{"compound": "Bi2S3", "system": "sheet, +3.6% biaxial strain in its plane", "method": "DFT-PBEsol", "total energy per atom referenced to zero strain [meV atom⁻¹]": 19.39, "mean in-plane stress (σxx + σyy)/2 (negative in compression) [N/m]": 2.984}
{"compound": "cubic GaOsBa2O6", "space_group": "#225", "method": "DFT-r2SCAN", "remark": "not the ground state", "a-axis length [Å]": 8.002, "density ρ [g/cm3]": 8.176, "avg. NN distance rNN [Å]": 2.157}
{"compound": "Mo2SSe3", "system": "sheet, +0.8% biaxial strain in its plane", "method": "DFT-r2SCAN", "remark": "doubtful", "hole conductivity effective mass (directional harmonic mean) [m0]": 3.099}
{"compound": "tetragonal FeSrNC2", "space_group": "#123", "system": "cell parameters taken from SrFeNO2", "method": "DFT-PBEsol", "electronic DOS in a window of about ±0.2 eV centered on the Fermi energy [states/eV per atom]": 0.915, "spin polarization ratio near the Fermi energy [%]": 22.34, "maximum local spin moment [μ_B]": 1.193}
{"compound": "marshite (CuI)", "method": "RPBE+U", "mean atomic volume [A^3/atom]": 30.4, "experiment": "volume = 29.08 Å³/atom (diffraction)"}
{"compound": "BiSbS3", "system": "free-standing 2D crystal", "method": "DFT (LDA)", "CBM effective mass [m0]": 0.14}
{"compound": "tetragonal Sb2TaMoO8", "space_group": "#82", "method": "AM05", "electronic DOS in a window of about ±0.4 eV centered on the Fermi energy [states/eV per atom]": 0.215, "maximum local spin moment [μ_B]": 0.667}
{"compound": "rhombohedral Os4GeSi3", "space_group": "#146", "method": "PET-OMat-S (machine-learned potential)", "B0 [GPa]": 199}
{"compound": "monoclinic In4P3As", "space_group": "#8", "system": "(001) biaxial strain, ε = +1.5%", "method": "DFT-PBEsol", "total energy per atom referenced to zero strain [meV atom⁻¹]": 3.728, "average in-plane stress (σxx + σyy)/2 (tensile > 0) [GPa]": 1.515}
{"compound": "orthorhombic NbTaO4", "space_group": "#47", "system": "at p = 3 GPa", "method": "MACE-MPA-0 (machine-learned potential)", "mean atomic volume [A^3/atom]": 12.0}
{"compound": "ErCo2Cd3", "space_group": "Cmcm", "method": "DFT-PBE", "formation energy from the elements [eV/atom]": 0.01}
{"compound": "tetragonal ZrSrO2Br2", "space_group": "#99", "method": "PBE+rVV10L", "calculated energy band gap [eV]": 2.11}
{"compound": "orthorhombic AuK2As", "space_group": "#63", "system": "(001) in-plane biaxial strain of +2%, no out-of-plane cell relaxation", "method": "HSE06@PBE", "calculated Eg (direct) [eV]": 1.617}
{"compound": "CoRh", "space_group": "P3m1", "method": "DFT (LDA)", "remark": "doubtful: it includes the strain energy of another functional's geometry", "formation energy from the elements [eV/atom]": 0.11}
{"compound": "hexagonal VCu2N2Br", "space_group": "#187", "method": "DFT (LDA)", "electronic DOS in a window of about ±0.2 eV centered on the Fermi energy [states/eV per atom]": 0.863, "spin polarization ratio near the Fermi energy [%]": -1.05, "maximum local spin moment [μ_B]": 0.088}
{"compound": "GaSe", "system": "free-standing 2D crystal, biaxial in-plane strain ε = +4%", "method": "DFT (LDA)", "lowest optical-branch frequency at the BZ center (negative for an imaginary mode) [cm^-1]": 54.99}